stannite-type Cu2ZnGeS4, +1.5% shear strain between [001] and [100] by DFT (r2SCAN) → threshold energy for strong absorption (10 per micrometer) 1.855 eV, reflectance at 589 nm 26.41 %, n at 589 nm 2.972, k (589 nm) 0.615, n at 193 nm 2.429, k (193 nm) 1.554 [observed: unstrained Cu2ZnGeS4 (I-4): refractive index 2.65 (at 886 nm, variable-angle spectroscopic ellipsometry)]
Al4S4BrClI2 (space group P1) by rev-vdW-DF2 → calculated direct band gap 1.816 eV
ferroelectric thiourea (CH4N2S) by r²SCAN0 → calculated direct band gap 5.580 eV
InSb (space group R3m, #160), on the lattice of BiSb by DFT-PBEsol → mean nearest-neighbour distance 3.185 Å, ⟨d⟩ from the In site to its 3 NNs 3.185 Å
La2Y3ScS9 (space group P3m1, #156) by DFT-PBEsol (remark: doubtful) → conduction-band effective mass 2.49 mₑ
In3Ga2P2Sb3 (space group C2) by PET-MAD-S 1.6 (machine-learned potential) → minimum optical phonon frequency ω_min at the Γ point (imaginary modes negative) 60.67 cm^-1
La3NiN3 (space group P4/mmm, #123) by DFT-PBEsol → bulk elastic modulus 129 GPa
YV2O6 (space group P-31m, #162) by PBEsol+SOC → magnetic moment 0.1 μB/atom